DFT results

With MACE-MPA-0 (machine-learned potential), we obtain for FePtNi2 (space group Imma, no. 74) an energy of formation of -0.14 eV/atom.

Calculations on NbNO (space group I41md) with DFT (PBE) (remark: doubtful: it includes the strain energy of another functional's geometry) yield an energy of formation of -1.70 eV/atom.

With DFT (PBE), we obtain for Ta2Br5Cl3 (space group Cm, no. 8) (remark: doubtful: it includes the strain energy of another functional's geometry) an energy of formation of -1.17 eV/atom.

With DFT (r2SCAN), we obtain for Ge4SnSiN8 (space group R3m) (remark: doubtful: it includes the strain energy of another functional's geometry) an energy of formation of -0.09 eV/atom.

Calculations on beta-PbO with PBE+D3(BJ) yield an energy of formation of -1.13 eV/atom. When PbO (Pbcm) is measured, the formation enthalpy is -1.1159 eV/atom (β, yellow, orthorhombic, 298.15 K).

With WC, we obtain for Sc3GaO6 (space group R3, no. 146) (remark: doubtful: it includes the strain energy of another functional's geometry) an energy of formation of -3.34 eV/atom.

Calculations on Pt6Si2Ge (space group P-6, no. 174) with DFT (PBE) yield an energy of formation of -0.53 eV/atom.

Calculations on HfTi3Si2Ge2 (space group Fmmm) with PET-OMat-S (machine-learned potential) yield an energy of formation of -0.47 eV/atom.

With DFT (PBE), we obtain for CaMoO4 (space group I4_1/a, no. 88) (remark: doubtful: it includes the strain energy of another functional's geometry) an energy of formation of -2.53 eV/atom. When it is measured, the formation enthalpy is -1546 kJ/mol (298 K, Kubaschewski's thermochemical tables).

With RPBE, we obtain for BaSrBi (space group Imm2, no. 44) (remark: doubtful: it includes the strain energy of another functional's geometry) an energy of formation of -0.71 eV/atom.

With DFT (PBEsol), we obtain for Mg2TiGeO6 (space group R3, no. 146) an energy of formation of -2.65 eV/atom.

With vdW-DF, we obtain for In2GaAs3 (space group I-4m2, no. 119) (remark: doubtful: it includes the strain energy of another functional's geometry) an energy of formation of -0.22 eV/atom.

Calculations on Hf4S5Se2Te (space group Cm, no. 8) with DFT (r2SCAN) (remark: doubtful: it includes the strain energy of another functional's geometry) yield an energy of formation of -1.64 eV/atom.

Calculations on Hf3SSe3Te2 (space group Cm, no. 8) with r²SCAN+D3(BJ) yield an energy of formation of -1.42 eV/atom.

With PBE+D3(BJ), we obtain for Na6CdBr8 (space group Fm-3m, no. 225) (remark: doubtful: it includes the strain energy of another functional's geometry) an energy of formation of -1.64 eV/atom.

With PBE+D3(BJ), we obtain for WMoSTe3 (space group Pmn2_1, no. 31) an energy of formation of -0.32 eV/atom.

Calculations on Ga2Al3P2As3 (space group Cm) with DFT (LDA) (remark: doubtful: it includes the strain energy of another functional's geometry) yield an energy of formation of -0.45 eV/atom.

With DFT (r2SCAN), we obtain for HfTi4VN6 (space group P3m1, no. 156) an energy of formation of -1.82 eV/atom.

With DFT (PBE), we obtain for RuPdNiSi6 (space group I4mm, no. 107) an energy of formation of -0.31 eV/atom.

Calculations on a sheet of TaVO5 (space group P2_1/m, no. 11) (1 monolayer) with DFT (PBE) (remark: doubtful: it includes the strain energy of another functional's geometry) yield an energy of formation of -2.55 eV/atom.

With PBE+D3(BJ), we obtain for Sn2S3Se (space group Ima2) (remark: doubtful: it includes the strain energy of another functional's geometry) an energy of formation of -0.49 eV/atom.

Calculations on a sheet of CoSe (space group P4/nmm, no. 129) (1 monolayer) with PBE+D3(BJ) yield an energy of formation of -0.12 eV/atom.

Calculations on ZnO (space group F-43m) with DFT (PBE) yield an energy of formation of -1.43 eV/atom. Experimentally, ZnO (zincite, P63mc) has a formation enthalpy of -348.28 kJ/mol (298 K).

With DFT (r2SCAN), we obtain for LiOsO3 (space group R-3c, no. 167) (remark: doubtful: it includes the strain energy of another functional's geometry) an energy of formation of -1.46 eV/atom.

Calculations on Nb4Co4Sn3Pb (space group P-43m, no. 215) with PW91 (remark: doubtful: it includes the strain energy of another functional's geometry) yield an energy of formation of -0.25 eV/atom.

With DFT (PBE), we obtain for RbKLa2Mg4O8 (space group I4/mmm, no. 139) (remark: doubtful: it includes the strain energy of another functional's geometry) an energy of formation of -2.24 eV/atom.

With PBE+D3(BJ), we obtain for SO6I2 (space group C2/c, no. 15) (remark: doubtful) an energy of formation of -0.86 eV/atom.

Calculations on SnGe2SeTe2 (space group P3m1, no. 156) with DFT (PBE) yield an energy of formation of -0.20 eV/atom.

With PET-OMat-S (machine-learned potential), we obtain for AlInGaAs3 (space group Cc, no. 9) an energy of formation of -0.34 eV/atom.

With r²SCAN+D3(BJ), we obtain for Al5PAs3Sb (space group Cm, no. 8) (remark: doubtful: it includes the strain energy of another functional's geometry) an energy of formation of -0.52 eV/atom.

Calculations on Al2CS (space group R-3m) with PET-OMAD-S (machine-learned potential) yield an energy of formation of -0.45 eV/atom.

Calculations on WPdGe (space group P-62m, no. 189) with DFT (LDA) yield an energy of formation of 0.03 eV/atom.